First-principles data

Crystal  Space group  Case  experimental value  Theory  Remark  Result
gold chromium oxide (AuCrO$_2$)  C2/m, monoclinic  -  -  AM05+U  -  largest spin moment on one atom 2.880 μB
ordered In$_{0.8}$Al$_{0.2}$P  Imm2, orthorhombic  -  -  GFN1-xTB (tight binding)  -  volume 25.3 Å³ per atom
Re$_3$Mn$_3$Pt$_2$ intermetallic  P$\bar{6}$m2, hexagonal  -  -  GGA-PBEsol  -  calculated band gap 0.00 eV
ordered In$_{0.5}$Ga$_{0.5}$S  I222, orthorhombic  -  -  r²SCAN  -  volume 23.5 Å³ per atom
FeCoNi intermetallic  P3m1, trigonal  -  Fe0.333Co0.333Ni0.333 (alloy, Fm-3m): saturation moment per atom = 1.702 μB (5 K, SQUID magnetometry)  LDA  -  magnetic moment 1.53 μB per atom
ZrLaNO$_2$  Pmma, orthorhombic  at a pressure of 5 GPa  -  GGA-PBEsol  doubtful  hole mass (harmonic mean over directions) 0.591 m_e
indium gallium aluminum phosphide (InGaAlP$_3$)  Imm2, orthorhombic  -  -  GGA-PBEsol  without LO-TO splitting  highest zone-center phonon 426 cm⁻¹
ordered ZnS$_{0.5}$Se$_{0.25}$Te$_{0.25}$  P3m1, trigonal  ordered, space group P3m1, 10% unlike pairs  -  PET-MAD-S 1.6+D3(BJ) (machine-learned potential)  -  volume 22.1 Å³ per atom